Compound  Symmetry  System  measured  Functional  Result
orthorhombic SnS (tin(II) sulfide)  Cmc2_1, orthorhombic  -4.5% biaxial strain in the (001) plane  unstrained SnS (orthorhombic, Pnma): density 5.22 g/cm³ (298 K)  r²SCAN+rVV10  lattice constant a 3.801 Å; lattice constant b 10.96 Å; lattice constant c 4.605 Å; density 5.221 g/cm³; mean distance to the nearest neighbour 2.599 Å; shortest distance from S to its first shell of neighbours 2.599 Å
Mg2Zn3Te5  I-4m2  -  -  r²SCAN  lattice constant a 4.408 Å; lattice constant c 31.50 Å; density 4.789 g/cm³; mean distance to the nearest neighbour 2.688 Å
trigonal Cs3Bi2Br9 (cesium bismuth bromide)  P-3m1, trigonal  -  a = 7.956, c = 9.841 Å (powder XRD), density 4.65 g/cm³  HSE  lattice constant a 8.147 Å; lattice constant c 10.02 Å; density 4.427 g/cm³; mean distance to the nearest neighbour 3.066 Å; shortest distance from Br to its first shell of neighbours 2.729 Å; longest distance from Br to its first shell of neighbours 3.002 Å
tetragonal scandium titanium niobium germanide (Sc2TiNbGe2)  P-4m2, tetragonal  -  -  r²SCAN  lattice constant a 3.908 Å; lattice constant c 7.356 Å; density 5.559 g/cm³; mean distance to the nearest neighbour 2.782 Å
tetragonal AgCu2AsTe4  I-42m, tetragonal  +0.8% biaxial strain in the (001) plane  -  r²SCAN  lattice constant a 6.211 Å; lattice constant c 11.68 Å; density 6.046 g/cm³; mean distance to the nearest neighbour 2.599 Å; shortest distance from Te to its first shell of neighbours 2.557 Å; longest distance from Te to its first shell of neighbours 2.781 Å
rhombohedral arsenic(III) telluride  -  -0.8% biaxial strain in the (0001) plane  unstrained As2Te3 (C2/m): density 6 g/cm³ (300 K); unstrained As2Te3 (R-3m): a = 4.047, c = 29.492 Å (300 K, powder diffraction)  r²SCAN+D3(BJ)  lattice constant a 4.013 Å; lattice constant c 29.96 Å; density 6.351 g/cm³; mean distance to the nearest neighbour 2.846 Å; shortest distance from Te to its first shell of neighbours 2.816 Å; longest distance from Te to its first shell of neighbours 2.964 Å
tetragonal Ti3Mo2Al intermetallic  P4/mmm, tetragonal  -  -  r²SCAN  lattice constant a 3.228 Å; lattice constant c 9.212 Å; density 6.271 g/cm³; mean distance to the nearest neighbour 2.707 Å
tetragonal TaIrPtNi intermetallic  I-4m2, tetragonal  -  -  r²SCAN  lattice constant a 3.890 Å; lattice constant c 7.571 Å; density 18.17 g/cm³; mean distance to the nearest neighbour 2.714 Å
orthorhombic WRuNi2 intermetallic  Cmmm, orthorhombic  -  -  r²SCAN  lattice constant a 5.137 Å; lattice constant b 5.141 Å; lattice constant c 3.782 Å; density 13.38 g/cm³; mean distance to the nearest neighbour 2.568 Å; mean distance from W to its 12 nearest neighbours 2.605 Å
rhombohedral gallium carbide (Ga4C3)  R-3m, rhombohedral  -1.6% biaxial strain in the (0001) plane  -  HSE  lattice constant a 3.319 Å; lattice constant c 26.47 Å; density 6.214 g/cm³; mean distance to the nearest neighbour 1.988 Å; shortest distance from Ga to its first shell of neighbours 1.946 Å; longest distance from Ga to its first shell of neighbours 2.175 Å
In2Al2As3Sb  Pmm2  -  -  r²SCAN  lattice constant a 4.233 Å; lattice constant b 4.255 Å; lattice constant c 12.02 Å; density 4.833 g/cm³; mean distance to the nearest neighbour 2.551 Å
zinc-blende ZnTe  -  +0.75% biaxial strain in the (111) plane  unstrained ZnTe (F-43m): a = 6.102 Å (300 K), density 5.54 g/cm³ (286 K)  r²SCAN  lattice constant a 6.135 Å; density 5.553 g/cm³; mean distance to the nearest neighbour 2.649 Å; shortest distance from Te to its first shell of neighbours 2.649 Å; longest distance from Te to its first shell of neighbours 2.659 Å; strain normal to the (111) plane -0.413 %
monoclinic GaAl3PSb3  Cm, monoclinic  -  -  r²SCAN  lattice constant a 14.04 Å; lattice constant b 4.235 Å; lattice constant c 7.344 Å; density 4.226 g/cm³; mean distance to the nearest neighbour 2.524 Å; β of the conventional cell 100.1 °
Cd3Zn2Se3STe  Cm  +2% uniaxial strain along [010]  -  HSE  lattice constant a 22.15 Å; lattice constant b 4.311 Å; lattice constant c 5.873 Å; density 5.309 g/cm³; mean distance to the nearest neighbour 2.519 Å; shortest distance from Cd to its first shell of neighbours 2.563 Å
monoclinic BaHfAs2O8  C2/m, monoclinic  -  -  r²SCAN  lattice constant a 8.607 Å; lattice constant b 5.567 Å; lattice constant c 7.973 Å; density 5.171 g/cm³; mean distance to the nearest neighbour 1.800 Å; β of the conventional cell 93.60 °
2H-barium nickelate  -  -  a = 5.629, c = 4.811 Å (hexagonal)  r²SCAN  lattice constant a 5.649 Å; lattice constant c 4.779 Å; density 6.136 g/cm³; mean distance to the nearest neighbour 2.060 Å
tetragonal TaNO  I4_1md, tetragonal  -  -  r²SCAN  lattice constant a 3.913 Å; lattice constant c 10.30 Å; density 8.880 g/cm³; mean distance to the nearest neighbour 1.952 Å; shortest distance from O to its first shell of neighbours 1.969 Å; longest distance from O to its first shell of neighbours 1.969 Å
Zn4S2SeTe  R3m  -  -  r²SCAN  lattice constant a 3.992 Å; lattice constant c 39.12 Å; density 4.911 g/cm³; mean distance to the nearest neighbour 2.396 Å
NaCl-type cadmium(II) sulfide  -  -0.5% uniaxial strain along [111]  unstrained CdS (Fm-3m): a = 5.464 Å (powder); unstrained CdS (wurtzite, zincblende): density 4.82 g/cm³ (300 K)  r²SCAN  lattice constant a 5.456 Å; density 5.908 g/cm³; mean distance to the nearest neighbour 2.728 Å; shortest distance from S to its first shell of neighbours 2.728 Å; longest distance from S to its first shell of neighbours 2.728 Å; mean transverse strain 0.154 %
tetragonal calcium lanthanum silver fluoride (Ca2LaAgF8)  I4/mmm, tetragonal  -  -  r²SCAN  lattice constant a 5.569 Å; lattice constant c 11.31 Å; density 4.533 g/cm³; mean distance to the nearest neighbour 2.395 Å
triclinic strontium calcium antimonide (SrCaSb4)  P-1, triclinic  +0.5% biaxial strain in the (001) plane  -  r²SCAN  lattice constant a 6.494 Å; lattice constant b 6.511 Å; lattice constant c 9.272 Å; density 5.442 g/cm³; mean distance to the nearest neighbour 3.055 Å; shortest distance from Ca to its first shell of neighbours 3.332 Å
monoclinic GeSi2C3  Cm, monoclinic  -1% biaxial strain in the (001) plane  -  GGA-PBEsol  lattice constant a 10.33 Å; lattice constant b 3.098 Å; lattice constant c 4.590 Å; density 4.119 g/cm³; mean distance to the nearest neighbour 1.751 Å; shortest distance from Si to its first shell of neighbours 1.894 Å
trigonal In2Au2Sn intermetallic  P-3m1, trigonal  -  -  r²SCAN  lattice constant a 4.567 Å; lattice constant c 6.583 Å; density 10.37 g/cm³; mean distance to the nearest neighbour 2.821 Å
NaBaAgSnS4  I-4  at 3 GPa  -  r²SCAN  lattice constant a 7.020 Å; lattice constant c 7.846 Å; density 4.425 g/cm³; mean distance to the nearest neighbour 2.550 Å; shortest distance from Ba to its first shell of neighbours 3.257 Å; longest distance from Ba to its first shell of neighbours 3.276 Å